Calculated properties

## WSeS (P$\bar{1}$), P replacing Se ($\mathrm{P_{Se}}$) (site 1 of 2), 1-in-8 replacement
PBE+D3(BJ) results
lattice parameter a: 3.219 Å
b-axis length: 5.566 Å
lattice constant c: 12.69 Å
average distance from the dopant site to its 3 nearest neighbors: 2.420 Å
volume change per atom: -1.724 %

## SnMnSbAsO$_{8}$ (Cm)
r2SCAN meta-GGA results
remark: doubtful: it includes the strain energy of another functional's geometry
E$_{f}$: -1.55 eV per atom

## Hf$_{2}$CN (C2/m), neutral C self-interstitial ($\mathrm{C_{i}}$), 32-atom supercell
r2SCAN meta-GGA results
displacement d$_{max}$ of the most displaced host atom: 1.332 Å

## ordered Sn$_{0.5}$Ge$_{0.5}$ (Pm), P replacing Ge ($\mathrm{P_{Ge}}$) (next to 2 Ge and 2 Sn), 25% P substitution
DFT (PBEsol) results
DOS near E$_{F}$ (about ±0.4 eV): 0.194 states/eV per atom

## Nb$_{3}$Ti$_{7}$Si$_{6}$ (P$\bar{6}$2m), Ta replacing Ti ($\mathrm{Ta_{Ti}}$) (8-fold site), 7.14% Ta substitution
DFT (PBEsol) results
DOS near E$_{F}$ (about ±0.4 eV): 0.835 states/eV per atom

## ZnSn$_{2}$O$_{3}$ (C2/m), (100) surface plane, 4.4 Å thick film
r2SCAN meta-GGA results
ionization potential: 4.75 eV

## Al3InBP5 (Cm)
DFT (PBE) results
remark: doubtful: the cell and its end members may not have kept one structure
ΔH$_{mix}$ relative to In$_{4}$BP$_{5}$ (Cm) and Al$_{4}$BP$_{5}$ (Cm): 6.318 meV/atom

## HfWO4 (P4/mmm), (101) surface, 11.5 Å film
DFT (PBEsol) results
DOS near E$_{F}$ (about ±0.2 eV): 0.568 states/eV per atom

## TiHf$_{2}$Se$_{6}$ (C2/m), 2D form, N = 2 layers
r2SCAN+rVV10 results
conduction band minimum below the vacuum level: 5.40 eV

## FeCo2, (0001) film, about 12 Å thick ({111} on the underlying cubic axes), with Pd for the outermost Co
DFT (PBE) results
remark: doubtful
DOS near E$_{F}$ (about ±0.2 eV): 0.830 states/eV per atom
spin polarization near the Fermi level: -54.71 %

## fcc La (Fm-3m), (001) surface, 12.8 Å film
DFT-LDA results
remark: doubtful: it includes the strain energy of another functional's geometry
surface energy per unit area: 0.83 J/m²

## SnPbO$_{2}$ (P4mm), 2D form, N = 2 layers
rev-vdW-DF2 results
energy of cleavage: 0.56 J/m²

## VOTe (Cmmm), (100) surface plane, 12.8 Å thick film
DFT (PBE) results
DOS near E$_{F}$ (about ±0.2 eV): 0.591 states/eV per atom
spin polarization near the Fermi level: 79.98 %
largest local magnetic moment (spin contribution): 1.543 μB

## SnZnCdNi (P3m1), (11$\bar{2}$0) surface plane, 6.3 Å thick film
DFT (PBE) results
work function φ: 4.24 eV

## In$_{2}$Mg$_{5}$ (C2/m), Ga replacing In ($\mathrm{Ga_{In}}$) (site 2 of 2), 25% Ga substitution
r2SCAN+rVV10 results
DOS near E$_{F}$ (about ±0.4 eV): 0.333 states/eV per atom

## delta-TiN
DFT-LDA results
DOS near E$_{F}$ (about ±0.4 eV): 0.417 states/eV per atom

## Pb$_{3}$SSe$_{2}$ (Immm), (100) surface plane, 8.5 Å thick film
DFT (PBEsol) results
mean distance to the closest neighbouring atom: 2.778 Å
z$_{max}$ − z$_{min}$ of the slab's atomic positions: 6.383 Å
shortest interatomic contact: 2.721 Å

## Cs$_{2}$O (Pnnm), (001) surface plane, 10.5 Å thick film
PBEsol+D3(BJ) results
ionization potential: 1.68 eV

## Al$_{4}$GaAs$_{3}$Sb$_{2}$ (Cm), Mg replacing Al ($\mathrm{Mg_{Al}}$) (site 4 of 4), 1-in-12 replacement
DFT (PBE) results
lattice parameter a: 7.246 Å
b-axis length: 4.187 Å
lattice constant c: 17.48 Å
average distance from the dopant site to its 4 nearest neighbors: 2.665 Å
volume change per atom: 0.698 %

## Al$_{3}$Cu (P$\bar{3}$m1), (10$\bar{1}$0) surface plane, 4.8 Å thick film
DFT (PBE) results
work function φ: 4.23 eV

## quaternary Heusler SnNiCoMn (F$\bar{4}$3m)
DFT-LDA results
DOS near E$_{F}$ (about ±0.4 eV): 0.827 states/eV per atom
spin polarization near the Fermi level: -30.36 %
largest local magnetic moment (spin contribution): 3.277 μB

## GaAl4 (P-1), neutral Ga vacancy, 35-atom cell, Al-rich
DFT (PBEsol) results
defect formation energy: 0.64 eV

## SnTiPbBaO$_{6}$ (Pm)
LAK results
harmonic average of the effective mass of holes over crystal directions: 1.488 m0
ΔH$_{mix}$ relative to BaPbTi$_{2}$O$_{6}$ (Pmm2) and BaPbSn$_{2}$O$_{6}$ (Pmm2): 2.099 meV/atom

## α-Al
DFT (PBEsol) results
average volume per atom: 16.1 Å³/atom
measured: volume = 16.60 Å³/atom (diffraction)

## Na$_{2}$KSbS$_{4}$ (I$\bar{4}$2m)
PET-OMat-S (machine-learned potential) results
E$_{f}$: -0.82 eV per atom

## ordered Sn$_{0.25}$Si$_{0.25}$Ge$_{0.5}$ (Pm), Bi replacing Si ($\mathrm{Bi_{Si}}$) (site 1 of 3), 1-in-6 replacement
PBE+SOC results
remark: doubtful: it includes the strain energy of another functional's geometry
substitutional energy: 0.68 eV

## ordered In$_{0.5}$Ga$_{1.5}$O$_{3}$ (R3)
MACE-MPA-0+D3(BJ) (machine-learned potential) results
average volume per atom: 10.5 Å³/atom

## AlInCs$_{2}$Br$_{4}$Cl$_{2}$ (I4/mmm), (100) surface plane, 11.9 Å thick film
HSE06@PBE results
remark: doubtful: the cell's symmetry or starting geometry may have kept it from a lower structure
ionization potential: 5.69 eV

## NbZrCN (R3m), (11$\bar{2}$0) surface plane, 4.8 Å thick film
DFT (PBEsol) results
work function φ: 3.58 eV

## Sn2Ge2SeTe3 (Pm)
rev-vdW-DF2 results
average volume per atom: 29.1 Å³/atom

## SnGeS2Se2 (P2/m), sheet, 3 layers
r2SCAN+D3(BJ) results
ionization potential: 6.01 eV

## IrWO$_{4}$ (P$\bar{4}$2$_{1}$m)
CHGNet 0.3.0 (machine-learned potential) results
average volume per atom: 11.6 Å³/atom